Calculated properties

1. NiAs-type zirconium monotelluride: hybrid DFT (HSE06) DOS near EF (about ±0.2 eV) 0.240 states/eV per atom, E − E(P-6m2) 90.07 meV per atom
2. hexagonal Hf3Sc3CoSb2 [P-62m, hexagonal]: DFT (r2SCAN) DOS near EF (about ±0.2 eV) 1.228 states/eV per atom
3. tetragonal ZrPt8 [I4/mmm, tetragonal]: DFT (PBEsol) DOS near EF (about ±0.2 eV) 0.911 states/eV per atom
4. MoP2 [P6/mmm]: hybrid DFT (HSE06) DOS near EF (about ±0.2 eV) 0.400 states/eV per atom
5. tetragonal YFeIrSi2 [I-4m2, tetragonal], +2% biaxial strain in the (001) plane, other dimensions held: hybrid DFT (HSE06) DOS near EF (about ±0.2 eV) 0.284 states/eV per atom, energy relative to the unstrained structure 15.88 meV per atom, mean in-plane stress σ∥ (positive = tensile) 7.808 GPa
6. Cr2Mn3Al [P4/mmm], +1.5% biaxial strain in the (100) plane, other dimensions held: DFT (r2SCAN) DOS near EF (about ±0.2 eV) 0.511 states/eV per atom, energy relative to the unstrained structure 9.011 meV per atom, mean in-plane stress σ∥ (positive = tensile) 8.432 GPa
7. tetragonal Pt3Ge [I4/mcm, tetragonal]: DFT (r2SCAN) (remark: doubtful: the average over energy may be far from the value at the Fermi level itself, and can even change the other way) DOS near EF (about ±0.2 eV) 0.239 states/eV per atom
8. trigonal Mn2Rh3Bi [P-3m1, trigonal]: DFT (r2SCAN) DOS near EF (about ±0.2 eV) 0.294 states/eV per atom, spin polarization near the Fermi level 69.48 %, maximum spin magnetic moment on a single atom 3.952 μ_B
9. hcp Ni [P63/mmc]: DFT (r2SCAN) DOS near EF (about ±0.2 eV) 1.859 states/eV per atom, mean carrier speed at the Fermi energy 2.344 10⁵ m/s, spin polarization near the Fermi level -85.11 %, maximum spin magnetic moment on a single atom 0.762 μ_B [experiment: Ni (fcc, Fm-3m): ordered moment = 0.6 μB (for Ni, 0 K, neutron diffraction)]
10. orthorhombic Ta4Ru2CoCu [Amm2, orthorhombic]: DFT (PBEsol) DOS near EF (about ±0.2 eV) 0.929 states/eV per atom, maximum spin magnetic moment on a single atom 0.014 μ_B
11. monoclinic TiMn2S6 [C2/m, monoclinic], at 2 GPa: r2SCAN-L DOS near EF (about ±0.2 eV) 0.224 states/eV per atom, spin polarization near the Fermi level -20.27 %, maximum spin magnetic moment on a single atom 2.768 μ_B
12. orthorhombic Al3Mo5 [Imm2, orthorhombic]: DFT (r2SCAN) DOS near EF (about ±0.2 eV) 0.672 states/eV per atom
13. hexagonal HfAuB4 [P6/mmm, hexagonal]: mBEEF DOS near EF (about ±0.2 eV) 0.306 states/eV per atom
14. orthorhombic Pb3SeTe2 [Cmmm, orthorhombic]: TASK DOS near EF (about ±0.2 eV) 0.270 states/eV per atom
15. rhombohedral PtAu2AgIn2 [R3m, rhombohedral]: r2SCAN+SOC DOS near EF (about ±0.2 eV) 0.379 states/eV per atom
16. rhombohedral FeNi2Au [R-3m, rhombohedral]: PBEsol+SOC DOS near EF (about ±0.2 eV) 0.900 states/eV per atom, maximum spin magnetic moment on a single atom 2.704 μ_B, max. abs. orbital moment on a single atom 0.060 μ_B
17. URhGa5 [P4/mmm]: DFT (PBEsol) (remark: doubtful: the average over energy may be far from the value at the Fermi level itself, and can even change the other way) DOS near EF (about ±0.2 eV) 0.611 states/eV per atom
18. tetragonal LaFeSi3 [I4mm, tetragonal], -1.5% uniaxial strain along [110]: optB88-vdW DOS near EF (about ±0.2 eV) 0.461 states/eV per atom
19. tetragonal MnCoFe2 [P4/mmm, tetragonal], +1.5% uniaxial strain along [001], other dimensions held: rSCAN DOS near EF (about ±0.2 eV) 0.491 states/eV per atom, mean carrier speed at the Fermi energy 2.642 10⁵ m/s, spin polarization near the Fermi level 63.01 %, maximum spin magnetic moment on a single atom 2.787 μ_B
20. YSc2P3 [I4/mmm]: hybrid DFT (HSE06) DOS near EF (about ±0.2 eV) 0.064 states/eV per atom
21. orthorhombic La2Sc2HfZrPt4 [C222, orthorhombic], +2.25% shear strain between [100] and [001]: hybrid DFT (HSE06) DOS near EF (about ±0.2 eV) 0.648 states/eV per atom, energy relative to the unstrained structure 2.002 meV per atom, shearing stress (τ) 1.210 GPa
22. FePd3Ni4 [Immm]: MS-B86bl DOS near EF (about ±0.2 eV) 0.936 states/eV per atom, spin polarization near the Fermi level -76.58 %, maximum spin magnetic moment on a single atom 3.322 μ_B
23. rhombohedral BaLa2Ir [R-3m, rhombohedral], -1% biaxial strain in the (0001) plane: vdW-DF-cx DOS near EF (about ±0.2 eV) 0.938 states/eV per atom, mean carrier speed at the Fermi energy 3.013 10⁵ m/s, energy relative to the unstrained structure 1.487 meV per atom, mean in-plane stress σ∥ (positive = tensile) -0.649 GPa
24. D019 Fe3Ga [P6_3/mmc, hexagonal]: PBEsol+SOC DOS near EF (about ±0.2 eV) 0.765 states/eV per atom, maximum spin magnetic moment on a single atom 2.142 μ_B, max. abs. orbital moment on a single atom 0.050 μ_B [experiment: Fe3Ga (Fm-3m): ordered moment = 2.5 μB (for Fe)]